Simulation summary

GeSi2C2Sn [Cm] | DFT (PBE) | formation energy from the elements 0.4 eV atom⁻¹
cubic Zr3Cd [Pm-3m] | PET-OMat-S (machine-learned potential) | formation energy from the elements -0.1 eV atom⁻¹
orthorhombic SrLaSn8 [Amm2] | DFT (PBEsol) | formation energy from the elements -0.5 eV atom⁻¹
rhombohedral ScSbSe2Te [R3m] | DFT (r2SCAN) (remark: doubtful: it includes the strain energy of another functional's geometry) | formation energy from the elements -0.9 eV atom⁻¹
triclinic SnGeSi2O8 [P1] | DFT (PBE) | formation energy from the elements -2.1 eV atom⁻¹
trigonal InGaP2 [P3m1] | DFT (PBEsol) (remark: doubtful: it includes the strain energy of another functional's geometry) | formation energy from the elements -0.3 eV atom⁻¹
orthorhombic Ba2ZnBiSb [Ima2] | PET-OMAD-S (machine-learned potential) | formation energy from the elements -0.8 eV atom⁻¹
γ-trisilicon tetranitride [Fd-3m] | PBE+D3(BJ) (remark: doubtful: it includes the strain energy of another functional's geometry) | formation energy from the elements -1.3 eV atom⁻¹ [measured: formation enthalpy = -776 kJ/mol (powder, oxide melt drop solution calorimetry)]